First-principles data

With rev-vdW-DF2, we obtain for CGa4Cl6O [#160] an electron effective mass m* of 1.39 m0.
As measured, unstrained InTe (I4/mcm) has a band gap of 0.22 eV (polycrystal, optical absorption). Calculations on TlSe-type indium(II) telluride (uniaxial ε_[001] = +2.4%, ε⊥ = 0) with HSE06 yield a calculated Eg of 0.4 eV.
Calculations on PtZrS4 [#12] with HSE06+D3 yield a calculated Eg of 1.9 eV.
With PET-OMat-S (machine-learned potential), we obtain for NiPdCo2Mn4 [#38] a G_Hill of 71.88 GPa, a VRH Young's modulus of 188.5 GPa, a Poisson's ratio νH in the Hill approximation of 0.311, a speed of sound (longitudinal, polycrystalline) of 5.675 km/s, a transverse elastic wave velocity in the polycrystal of 2.972 km/s and an elastic Debye temperature θD of 422.9 K.
With PBEsol, we obtain for Co8Al [I4/mmm] (no spin) (remark: doubtful) an energy relative to the ferromagnetically initialized state of 130.2 meV per Co atom.
Calculations on Pd2HfSe6 [#12] ((010) in-plane biaxial strain of +2%) with rVV10 yield a calculated Eg of 0.0 eV.
Calculations on AlLiCu4 [#12] with r²SCAN yield a formation energy per atom of -0.1 eV per atom.
With MACE-MPA-0 (machine-learned potential), we obtain for Mg3ZnSe3Te [Pmm2] (on the lattice of Cd3ZnSe3Te) a G_Hill of 18.11 GPa, a VRH Young's modulus of 45.69 GPa, a Poisson's ratio νH in the Hill approximation of 0.262, a speed of sound (longitudinal, polycrystalline) of 4.021 km/s, a transverse elastic wave velocity in the polycrystal of 2.284 km/s and an elastic Debye temperature θD of 243.1 K.
Calculations on Y6ScInN8 [P2/m] with r²SCAN yield an electron effective mass m* of 0.28 m0.
Calculations on Cu3CdBe3S7 [#160] with r²SCAN yield a formation energy per atom of -0.7 eV per atom.
With SCAN, we obtain for Pt3Co3FeMn [#99] a magnetic moment per atom of 1.6 μ_B/atom.
Calculations on Ti2CrN3 [I4/mmm] (-2.25% biaxial strain in the (001) plane, other dimensions held) with HSE06 yield a calculated Eg of 0.0 eV.
With PBEsol, we obtain for C15 PuNi2 [Fd-3m] (remark: doubtful: the cell is unstable against strain in DFT) a speed of sound (longitudinal, polycrystalline) of 4.056 km/s, a transverse elastic wave velocity in the polycrystal of 2.073 km/s and an elastic Debye temperature θD of 285.5 K.
With r²SCAN, we obtain for Ga4SnTe7 [#7] a formation energy per atom of -0.4 eV per atom.
With r²SCAN, we obtain for IrFeTaTi [#216] a compression modulus of 222 GPa.
Calculations on AgSb2Cl12 [#2] with HSE06+D3(BJ) yield a formation energy per atom of -0.7 eV per atom.
With r²SCAN, we obtain for Li4Ba2SrCaP4 [C2/m] (+0.75% uniaxial strain along [100]) (remark: doubtful) an electron effective mass m* of 0.52 m0.
Calculations on Ni3GeS4 [#7] with PET-OMat-S (machine-learned potential) yield a compression modulus of 65 GPa.
Calculations on ZrNbSi2Bi2 [#99] (-1.2% [001] uniaxial strain) with PBEsol yield a ΔE vs. the undeformed cell of 1.415 meV/atom and a uniaxial stress (tension positive) of -1.747 GPa.
Calculations on PtRu5Nb4 [#12] with PBEsol yield a near-Fermi-level density of states (DOS, window half-width ≈ 0.2 eV) of 0.649 states/eV per atom, a G_Hill of 99.72 GPa, a VRH Young's modulus of 265.6 GPa, a Poisson's ratio νH in the Hill approximation of 0.332, a speed of sound (longitudinal, polycrystalline) of 5.819 km/s and a transverse elastic wave velocity in the polycrystal of 2.921 km/s.
Calculations on CoPt4Zn [P4/mmm] with PBEsol yield a single-crystal elastic constant C11 of 432.9 GPa, a single-crystal elastic constant C12 of 126.9 GPa, a single-crystal elastic constant C13 of 198.0 GPa, a single-crystal elastic constant C33 of 317.9 GPa, a single-crystal elastic constant C44 of 104.0 GPa and a Poisson's ratio νH in the Hill approximation of 0.331.
With vdW-DF-cx, we obtain for Nb2La5O12 [#12] (+0.75% [100] uniaxial strain) a near-Fermi-level density of states (DOS, window half-width ≈ 0.4 eV) of 0.112 states/eV per atom.
With PBEsol, we obtain for Zn2CdMg3Te6 [#8] a mean atomic volume of 32 Å3/atom.
With CHGNet 0.3.0 (machine-learned potential), we obtain for SrNi3O4 [Pm-3n] a mean atomic volume of 12 Å3/atom.